First-principles data

As measured, EuPO4 (P21/c) has a shear modulus of 63 GPa (monazite) and a Young's modulus of 162 GPa (monazite). At the revPBE level, EuPO4 (P21/c) shows an isotropic shear modulus of 39.8 GPa, an isotropic Young's modulus of 102 GPa, an isotropic Poisson's ratio of 0.283, an elastic constant C11 of 174 GPa, an elastic constant C12 of 49.6 GPa and an elastic constant C13 of 58.4 GPa.
Experiment gives PdH (Fm-3m) a bulk modulus of 159 GPa (X-ray diffraction to 100 GPa). At the r²SCAN level, beta-PdH shows a bulk modulus of 187 GPa.
Experiment gives Zn3P2 (P42/nmc) a = 8.113, c = 11.473 Å (tetragonal). At the PBE+D3 level, α-Zn3P2 (P42/nmc) shows a lattice constant a of 7.990 Å and a lattice constant c of 11.260 Å.
According to PBE+D3, La2O2Te (I4/mmm) has an energy of formation of -3.06 eV/atom.
Experimentally, CoO (Fm-3m) has an ordered moment of 3.8 μB (rock salt, for Co). According to RPBE, cubic CoO (Fm-3m) has a spin moment of Co of 2.40 μB.
Measurements on SrZrO3 (Pnma) find a volume of 13.79 Å³/atom (diffraction). At the vdW-DF3-opt2 level, orthorhombic SrZrO3 (Pnma) shows a volume of 13.8 Å³/atom.
At the revPBE level, EuTiO3 (Pm-3m) shows an energy of formation of -2.96 eV/atom.
At the SCAN level, KBaB5O9 (P21/c) shows a calculated least direct gap of 5.60 eV.
As measured, BaWO4 (I41/a) has a formation enthalpy of -407.7 kcal/mol (298 K). At the r2SCAN+D3 level, scheelite-type BaWO4 (I41/a) shows an energy of formation of -2.89 eV/atom.
In the lab, RbI (Fm-3m) shows a band gap of 6.1 eV (rocksalt). At the G0W0@PBE level, B1 RbI (r2SCAN+rVV10 optimized structure) shows a calculated least direct gap of 6.20 eV.
Measurements on NbCr2 (Fd-3m) find a volume of 14.13 Å³/atom (diffraction). At the PET-OMat (a learned potential that was trained on PBE), at its own relaxed structure and not DFT's level, C15 NbCr2 (Fd-3m) shows a volume of 14.0 Å³/atom.
According to r2SCAN+rVV10, C15 CsBi2 has a cohesive energy of 2.36 eV per atom.
According to HSEsol, Cs2SnI6 double perovskite has a calculated band gap of 0.89 eV.
Experimentally, AgBiP2Se6 (R-3) has a volume of 25.30 Å³/atom (293 K, diffraction). At the r²SCAN level, AgBiP2Se6 (R-3) shows a volume of 27.1 Å³/atom.
According to B3LYP, kyawthuite (BiSbO4) has an electronic permittivity of 4.64.
According to G0W0@r2SCAN, rhombohedral CsGeCl3 (R3m) (on the r2SCAN+rVV10 structure) has a calculated least direct gap of 3.38 eV.